First-principles data

At the HSE level, LiGaS2 [I-42d] shows an E_form of -1.16 eV per atom.

According to GGA-PBEsol, Li₂Cu₂TiS₄ [I-42m] has a bulk modulus K of 46 GPa.

At the SevenNet-0 (machine-learned potential) level, Sr₂Bi₂O₇ [Imma] shows a lowest optical phonon frequency at Γ (imaginary shown as negative) of 53.32 1/cm.

At the HSE level, Mg3TiAg4 [P4/mmm] shows a mean atomic volume of 18.1 A^3/atom.

At the r²SCAN level, Mg₂Cd₄TeSSe₄ [C2/m] shows a maximum phonon frequency at Γ (simulation cell) of 230.3 1/cm.

At the HSE level, Fr2Na3I3Cl2 [Cm] (remark: doubtful) shows a harmonic average of the effective mass of holes over crystal directions of 2.075 mₑ.

At the HSE level, AlInO₃ [P6₃/mmc] shows a theoretical lowest direct bandgap of 3.300 eV.

At the PET-OMAD-S+D3(BJ) (machine-learned potential) level, Mg₂SSe [R-3m] ((0001) in-plane biaxial strain of -0.5%) shows a lowest optical phonon frequency at Γ (imaginary shown as negative) of 147.2 1/cm, a κ_l,avg (300 K) of 8.157 W/(m·K), a κ_lat ⊥ c at 300 K of 7.642 W/(m·K), a κ_L,c(300 K) of 9.186 W/(m·K) and a directionally averaged lattice thermal conductivity at 300 K without isotope scattering of 8.465 W/(m·K).

At the HSE06+D3(BJ) level, ZrSn₂Se₆ [C2/m] shows a mean atomic volume of 24.6 A^3/atom.

At the WC level, zinc telluride (ZnTe) [P6₄22] (remark: without LO-TO splitting) shows a highest phonon wavenumber at q = 0 (without LO–TO splitting) of 202 1/cm. Experiment gives ZnTe (F-43m) a highest zone-centre phonon of 176.8 cm⁻¹ (inelastic neutron scattering at room temperature).

At the GGA-PBEsol level, Ta₃MoGeP₃ [Amm2] shows an E_form of -0.75 eV per atom.

According to GGA-PBEsol, Hf₂RhAu₃ [P4mm] (+1% axial strain in the [110] direction) (remark: without LO-TO splitting) has a highest phonon wavenumber at q = 0 (without LO–TO splitting) of 170 1/cm.